| formula | space group | system | theory | remark | result | lab value |
|---|---|---|---|---|---|---|
| CuSe6Cl2 | P-1 | - | DFT (r2SCAN) | - | max. atomic moment 0.44 μB; J<sub>s</sub> 0.00 T; energy gain of the FM state over the most stable alternative spin configuration -6 meV per magnetic atom | - |
| Cs2TiTe3O12 | R-3m | - | DFT (r2SCAN) | - | formation enthalpy -1.7 eV/atom | - |
| TiWTc<sub>2</sub> | #225 | hydrogen in an interstitial position (H<sub>i</sub>) | DFT (r2SCAN) | - | binding energy of a single interstitial H atom -0.59 eV; lattice volume expansion due to a single hydrogen interstitial 2.9 Å^3; ΔM<sub>tot</sub> of the cell on adding one H atom 0.00 μB | - |
| Ti<sub>3</sub>GaH | #221 | (100) slab | DFT (r2SCAN) | - | surface formation energy 2.0 J/m2 | - |
| La<sub>3</sub>CO<sub>2</sub> | #71 | - | DFT (r2SCAN) | - | net magnetization 0.0 μB/atom | - |
| ScPt<sub>2</sub>Si | #63 | (130) slab | DFT (r2SCAN) | - | surface formation energy 1.6 J/m2 | - |
| Ti<sub>9</sub>C<sub>2</sub>N<sub>4</sub> | #165 | In as a dilute alloying solute | DFT (r2SCAN) | - | solution energy of In 3.99 eV; E<sub>sol</sub>(In) at the solubility limit 4.55 eV; relaxation volume of the In solute 5.8 Å^3 | - |
| Li2O | Fm-3m | - | DFT (r2SCAN) | - | theoretical energy band gap 5.8 eV | optical gap = 6.6 eV (optical absorption) |
| Sc<sub>4</sub>In<sub>2</sub>O | #139 | (001) slab | DFT (r2SCAN) | - | surface formation energy 0.8 J/m2 | - |
| KSbO3 | R-3 | (0001) surface | HSE06, as a correction to r2SCAN | - | depth of the HSE06 conduction band minimum below the vacuum level 0.30 eV; ionization energy of the lowest-energy surface (HSE06) 5.00 eV | - |
| ThNi<sub>5</sub> | #191 | - | DFT (r2SCAN) | another defect is cheaper | minimum swap energy ΔE<sub>swap</sub> over pairs of unlike atoms 6.45 eV | - |
| fergusonite LaNbO4 | C2/c | - | HSE06 with spin-orbit coupling where it matters, at 300 K | - | electron density-of-states effective mass (HSE06) 1.54 m0 | - |
| Y<sub>3</sub>Si<sub>4</sub> | #71 | treated as non-magnetic | DFT (r2SCAN) | - | average volume per atom 20 Å³/atom | - |
| Hf<sub>24</sub>PbSi<sub>15</sub> | #44 | (101) slab | DFT (r2SCAN) | - | surface formation energy 2.1 J/m2 | - |
| Ti<sub>5</sub>Si<sub>3</sub>B | #193 | (0001) slab | DFT (r2SCAN) | - | work function Φ 3.4 eV | - |
| CrB-type VB | Cmcm | (010) surface | DFT (r2SCAN) | - | work function Φ 3.8 eV | - |
| Ta<sub>2</sub>V<sub>3</sub>Ru | #194 | - | r2SCAN+rVV10 | - | density ρ 11.44 g/cm³; ΔE vs. competing phases 20 meV per atom; cohesive energy E<sub>c</sub> 6.66 eV/atom; electronic density of states at the Fermi level N(E<sub>F</sub>) 0.87 per eV per atom | - |
| Sc<sub>4</sub>TaN<sub>5</sub> | #12 | (31-2) slab | DFT (r2SCAN) | - | H<sub>2</sub> adsorption energy ΔE<sub>ads</sub> in the molecular state from r2SCAN -0.10 eV | - |
| Hf<sub>3</sub>N<sub>2</sub> | #71 | (001) slab | DFT (r2SCAN) | - | surface formation energy 1.7 J/m2 | - |
| LiGe<sub>2</sub>N<sub>3</sub> | #36 | - | evGW0 from r2SCAN | - | minimum direct band gap (evGW0) 5.23 eV | band gap = 3.9 eV (powder, diffuse reflectance) |
| 4H-Ag | P63/mmc | (10-11) surface | DFT (r2SCAN) | - | surface formation energy 1.0 J/m2 | Ag (Fm-3m): mean surface energy = 1.14 J/m² (crystal-vapour) |
| tetradymite-type Sb<sub>2</sub>Te<sub>2</sub>Se | #166 | - | r2SCAN+D4 | - | modulus of rigidity (G) 18 GPa; tensile modulus 45 GPa | - |
| Cs<sub>3</sub>OCl | #62 | - | r2SCAN+rVV10 | - | density ρ 4.50 g/cm³; ΔE vs. competing phases -18 meV per atom; cohesive energy E<sub>c</sub> 2.97 eV/atom | - |
| LiRh | P-6m2 | - | r2SCAN+rVV10 | - | modulus of rigidity (G) 50 GPa; tensile modulus 131 GPa | - |
| MnP-type IrSi | - | (011) slab | DFT (r2SCAN) | - | surface formation energy 1.7 J/m2 | - |
| Y<sub>4</sub>CS<sub>3</sub> | #139 | - | DFT (r2SCAN) | - | elongation of the Wulff polyhedron 1.24; equilibrium morphology flatness 1; largest {hkl} Wulff area fraction 61 %; weighted surface energy of the Wulff shape 0.77 J/m2; formation energy ΔE<sub>f</sub> for a 5 nm crystallite -1.742 eV/atom; Wulff shape sphericity Ψ 0.83 | - |
| AgCuCdSiSe<sub>4</sub> | #7 | - | r2SCAN+rVV10 | - | formation enthalpy -0.4 eV/atom | - |
| LuScN2 | R-3m | - | PBE0 | - | average volume per atom 12 Å³/atom | - |
| Sn<sub>2</sub>Te<sub>5</sub> | #12 | (20-3) slab | DFT (r2SCAN) | - | work function Φ 4.8 eV | - |
| Cs<sub>2</sub>MgSnTe<sub>4</sub> | #121 | neutral magnesium vacancy (V<sub>Mg</sub>) | r2SCAN+rVV10 | - | M<sub>tot</sub>(with vacancy) − M<sub>tot</sub>(pristine) 0.00 μB | - |
| SrZrSe<sub>3</sub> | #62 | (101) slab | DFT (r2SCAN) | - | surface formation energy 0.3 J/m2 | - |
| ordered Sc<sub>4</sub>Zr<sub>0.5</sub>Ti<sub>4.5</sub>B<sub>18</sub> | #166 | - | DFT (r2SCAN) | - | net magnetization 0.0 μB/atom | - |